With GW (G0W0@HSE06), we obtain for PdSnF<sub>6</sub> (R-3m) a calculated bandgap of 4.42 eV.

With PBEsol, we obtain for InGaSb2 (Pmc21) a G<sub>VRH</sub> of 23.44 GPa, an isotropic Young's modulus in the Voigt–Reuss–Hill (VRH) scheme of 60.16 GPa, a ν<sub>H</sub> of 0.283, a Vickers hardness H<sub>V</sub> from an empirical formula of 3.540 GPa, an aggregate compressional wave velocity V<sub>P</sub> of 3.705 km/s and a polycrystalline shear wave velocity of 2.038 km/s.

When CaF2 (Fm-3m) is measured, the refractive index is 1.44 (single crystal, at 430 nm). Calculations on fluorite calcium difluoride with LDA yield a strong-absorption edge at α = 10 × 10⁴ cm⁻¹ of 8.457 eV, a reflectivity at 589 nm of 4.857 %, a RI at 589 nm of 1.565, a k at 589 nm of 0.000, a RI at 193 nm of 1.717 and a k at 193 nm of 0.000.

With LDA, we obtain for a neutral In-site vacancy (site 1 of 2) in InGaAlSb<sub>3</sub> (Pm) (48-atom simulation cell, with respect to the elemental phases) (remark: doubtful: it includes the strain energy of another functional's geometry) an E<sub>form</sub> of 2.07 eV.

With LDA, we obtain for the (11-20) surface of Ga3AlN2P2 (R3m) (8.8 Å film) an ionization potential of 5.24 eV.

Calculations on ordered Hf<sub>0.5</sub>Ti<sub>0.5</sub>Br<sub>2.5</sub>I<sub>0.5</sub> (Cm) with r²SCAN (remark: doubtful: it includes the strain energy of another functional's geometry) yield a formation energy referenced to the Amm2 phases of Ti<sub>2</sub>Br<sub>5</sub>I and Hf<sub>2</sub>Br<sub>5</sub>I of -50.22 meV per atom.

With LDA, we obtain for Ca<sub>5</sub>Pd<sub>2</sub>(001) (C2/c) (t<sub>film</sub> = 7.6 Å) a vacuum work function of 3.11 eV.

Calculations on Lu substituting for Mo in AlB2-type molybdenum diboride (5.56% Lu doping) with r²SCAN yield a lattice parameter a of 3.031 angstrom, a unit-cell edge length c of 3.329 angstrom, a mean distance between the dopant and its 12 nearest neighbours of 2.440 angstrom and a relative change in mean atomic volume of 1.109 %.

With PET-MAD-S 1.6 (machine-learned potential), we obtain for a neutral Cu interstitial in Ba3Sr3As4P2 (P-62m) (36-atom cell, from the pure elements) an E<sub>form</sub> of 1.47 eV.

With PBEsol, we obtain for the (001) surface plane of dicalcium nitride hydride (Ca<sub>2</sub>NH) (Fd-3m) (t<sub>film</sub> = 12.5 Å) a surface energy of 0.65 J/m².

Calculations on Pd substituting for Cu in Nb<sub>4</sub>CuSi (P4/mcc) (1 out of 8) with PBEsol yield a substitution energy E<sub>sub</sub> of -0.34 eV.

Calculations on ordered W<sub>2</sub>O<sub>3</sub>I<sub>2.5</sub>Br<sub>1.5</sub> (P1) with TM (remark: doubtful: it includes the strain energy of another functional's geometry) yield a ΔE<sub>f</sub> of -1.23 eV atom⁻¹.

With PBEsol, we obtain for LaPd<sub>2</sub>GeSb(110) (P4/nmm) (t<sub>film</sub> = 4.5 Å) a vacuum work function of 4.23 eV.

Calculations on La<sub>3</sub>NiSi<sub>3</sub> (Imm2) with SevenNet-l3i5 (machine-learned potential) yield a ΔE<sub>f</sub> of -0.74 eV atom⁻¹.

Calculations on Zr2AuAl2 (P4/mbm) with PBEsol yield a density of states within about 0.4 eV of the Fermi energy of 0.435 states/eV per atom.

Calculations on PtTeSe<sub>4</sub> (P-1) with rVV10 yield a lowest Γ-point phonon frequency excluding acoustic modes (imaginary reported as negative) of 67.00 cm-1.

Calculations on Cu7Zn (Fm-3m) with HSE06 yield a density of states within about 0.4 eV of the Fermi energy of 0.220 states/eV per atom.

With HSE06, we obtain for Rb<sub>2</sub>HgGeSe<sub>4</sub> (I-4) a lattice parameter a of 7.755 angstrom, a unit-cell edge length c of 8.794 angstrom, a theoretical density of 4.773 g cm⁻³, a mean NN distance of 2.696 angstrom and a minimum nearest-neighbour distance of 2.369 angstrom.

Calculations on Mg substituting for Hg in HgZn2S2Se (P3m1) (1 in 4) with r²SCAN yield a lattice parameter a of 3.974 angstrom, a unit-cell edge length c of 9.825 angstrom, a mean distance between the dopant and its 4 nearest neighbours of 2.426 angstrom and a relative change in mean atomic volume of -1.194 %.

Experiment gives undoped LaGaO3 (Pnma) a band gap of 4.4 eV. Calculations on Nd substituting for La in rhombohedral LaGaO3 (R-3c) (12.5% Nd) with HSE06 (remark: doubtful) yield a calculated maximum bandgap in the neighbourhood of the Fermi energy of 5.047 eV.

Calculations on a neutral P-on-Zn antisite in Pd5ZnP (P4/mmm) (28-atom cell) with r²SCAN yield an average nearest-neighbor outward relaxation at the defect site of 0.000 angstrom and a greatest distance moved by any host atom of 0.463 angstrom.

When Ta (bcc, Im-3m) is measured, the mean surface energy is 2.8 J/m². With r2SCAN+SOC, we obtain for body-centered cubic tantalum metal(001) (t<sub>film</sub> = 4.9 Å) a surface energy of 2.70 J/m².

With LDA, we obtain for NaIBr<sub>2</sub> (P6<sub>3</sub>/mmc) an electron effective mass m* of 0.39 m0.

Calculations on a neutral Ag-site vacancy (8-fold site) in Sr<sub>7</sub>Pd<sub>2</sub>Ag<sub>2</sub> (Imm2) (simulation box of 33 atoms) with HSE03 yield a density of states within about 0.4 eV of the Fermi energy of 0.551 states/eV per atom.

With HSE06, we obtain for V<sub>3</sub>W<sub>5</sub> (P4/mmm) (remark: doubtful: it includes the strain energy of another functional's geometry) a ΔE<sub>f</sub> of -0.10 eV atom⁻¹.

Calculations on InAl3P2As2 (R3m) with r²SCAN yield a lattice parameter a of 4.020 angstrom and a unit-cell edge length c of 39.37 angstrom.

Calculations on a neutral Co-site vacancy in FeCoNi<sub>2</sub> (P4/mmm) (simulation box of 32 atoms) with PBEsol yield an average nearest-neighbor outward relaxation at the defect site of -0.015 angstrom and a greatest distance moved by any host atom of 0.054 angstrom.

With HSE06, we obtain for S substituting for F in sodium fluorotitanate (Na<sub>2</sub>TiF<sub>6</sub>) (P-31m) (1 out of 18) a calculated maximum bandgap in the neighbourhood of the Fermi energy of 2.201 eV, a calculated occupied-unoccupied gap of 2.201 eV, a net spin magnetic moment per cell of 1 μ_B and a maximum local spin moment of 0.665 μ_B.

Calculations on Co<sub>3</sub>Si(111) (Pm-3m) (t<sub>film</sub> = 11.9 Å) with r²SCAN yield a vacuum work function of 4.91 eV.

With HSE06, we obtain for a (100) surface slab of Fe<sub>2</sub>Pd<sub>3</sub>Ni (~12 Å slab cut parallel to {112} of the tetragonal parent structure, with Ru occupying the outermost Fe sites) a density of states within about 0.2 eV of the Fermi energy of 0.245 states/eV per atom, a degree of spin polarisation around E<sub>F</sub> of -33.78 % and a maximum local spin moment of 3.623 μ_B.

With r2SCAN+rVV10, we obtain for a neutral Ca vacancy in Ca2Ni4InSb3 (P-4m2) (30-atom cell) a density of states within about 0.4 eV of the Fermi energy of 0.551 states/eV per atom.

With HSE06, we obtain for As substituting for Se in MgCd3SeTe3 (Amm2) (1 in 4) (remark: doubtful: it includes the strain energy of another functional's geometry) a substitution energy E<sub>sub</sub> of 2.38 eV.